Computed values

| Compound | Space group | Case | Functional | Remark | V/N [A^3/atom] | measured |
|---|---|---|---|---|---|---|
| La2PdCu | Fm-3m | - | PBEsol | - | 23 | - |
| Cu1 Lu1 Sn1 | P63mc, No. 186 | - | MS0 | - | 20 | - |
| Cd1 Pt3 | Cmmm, No. 65 | - | r2SCAN-L | - | 16 | - |
| B1 Ga1 N1 Sb1 | P3m1, No. 156 | - | r2SCAN | - | 15 | - |
| B1 Ni1 | I41/amd, No. 141 | - | TM | - | 8 | B1 Ni1 (Cmcm): volume 8.02 Å³/atom (diffraction) |
| As1 Nb1 | I41md, No. 109 | -1.2% (100) biaxial strain | PBEsol | - | 17 | unstrained As1 Nb1 (I41md): volume 17.39 Å³/atom (diffraction) |
| Ga1 Mn2 Ti1 | Fm-3m, No. 225 | -2.4% (001) biaxial strain | r2SCAN | doubtful | 14 | - |
| Al1 Cu1 Ir2 | P4mm, No. 99 | - | BLYP | - | 14 | - |
| Bi1 In4 | P-3m1, No. 164 | +0.8% [1-100] uniaxial strain | LDA | - | 26 | - |
| rhombohedral MoS2 | - | -2% [1-100] uniaxial strain | GFN1-xTB (tight binding) | doubtful: it relaxed to a cell whose proportions differ from the given one's by over 8% | 18 | unstrained MoS2 (R3m): volume 17.73 Å³/atom (diffraction) |
| Au3 Si1 | Cmmm, No. 65 | - | r2SCAN | - | 17 | - |
| Br3 P1 Sr3 | Pm-3m, No. 221 | - | r2SCAN | - | 34 | - |